{"formula": "3R-indium monoselenide", "xc": "HSE06+D3(BJ)", "calculated smallest direct gap [eV]": 1.153, "expt.": "smallest direct gap = 1.35 eV (rhombohedral)"}
{"formula": "BeHgS2", "sg": "Cm, no. 8", "case": "(001) plane strained biaxially by +1.5%, remaining dimensions unchanged", "xc": "HSE06", "calculated smallest direct gap [eV]": 2.031}
{"formula": "InTaSe4", "sg": "P2/c, no. 13", "xc": "HISS+SOC", "remark": "doubtful", "calculated smallest direct gap [eV]": 0.673}
{"formula": "Cu4ZrTe4", "sg": "I-42m", "xc": "r2SCAN+SOC", "calculated smallest direct gap [eV]": 1.536}
{"formula": "CaZnBr2", "sg": "R-3m, no. 166", "xc": "DSH", "calculated smallest direct gap [eV]": 4.274}
{"formula": "magnesium orthogermanate", "sg": "Imma, no. 74", "xc": "optB86b-vdW", "calculated smallest direct gap [eV]": 3.236, "expt.": "Mg2GeO4 (spinel, Fd-3m): optical gap = 5.1 eV (film, spectroscopic ellipsometry)"}
{"formula": "AgLiIn2Se4", "sg": "I-4", "case": "on the lattice of NaLiIn2Se4", "xc": "WC", "calculated smallest direct gap [eV]": 0.626}
{"formula": "ordered GaP0.25As0.75", "sg": "Amm2, no. 38", "xc": "optB88-vdW", "calculated smallest direct gap [eV]": 0.599, "expt.": "GaP0.25As0.75 (alloy, F-43m): band gap = 1.72 eV (film, photoluminescence)"}
{"formula": "BeCd2Zn2Te5", "sg": "R3m", "case": "on the lattice of BeHg2Zn2Te5", "xc": "HISS", "calculated smallest direct gap [eV]": 2.241}
{"formula": "SiBr2Cl", "sg": "C2/m, no. 12", "case": "under 1.5 GPa", "xc": "DD-r2SCANH", "calculated smallest direct gap [eV]": 7.021}
{"formula": "ordered Ga0.75In0.25P0.75Sb0.25", "sg": "Amm2, no. 38", "xc": "B1WC", "calculated smallest direct gap [eV]": 1.083}
{"formula": "CaS2O6", "sg": "R3", "xc": "r2SCAN", "calculated smallest direct gap [eV]": 6.438}
{"formula": "LuScCu2O2Te2", "sg": "P4mm, no. 99", "case": "with the lattice vectors of LuScCu2O2Se2", "xc": "PBEsol", "calculated smallest direct gap [eV]": 1.576}
{"formula": "YAgOSe", "sg": "P4/nmm, no. 129", "xc": "PBEsol", "calculated smallest direct gap [eV]": 1.046}
{"formula": "KZrPO5", "sg": "C2/c", "case": "on the lattice of AgZrPO5", "xc": "PBEsol", "calculated smallest direct gap [eV]": 3.951}
{"formula": "ordered Mg0.25Cd0.25Hg0.25Zn0.25Te", "sg": "Pm, no. 6", "xc": "HSE06", "calculated smallest direct gap [eV]": 1.531}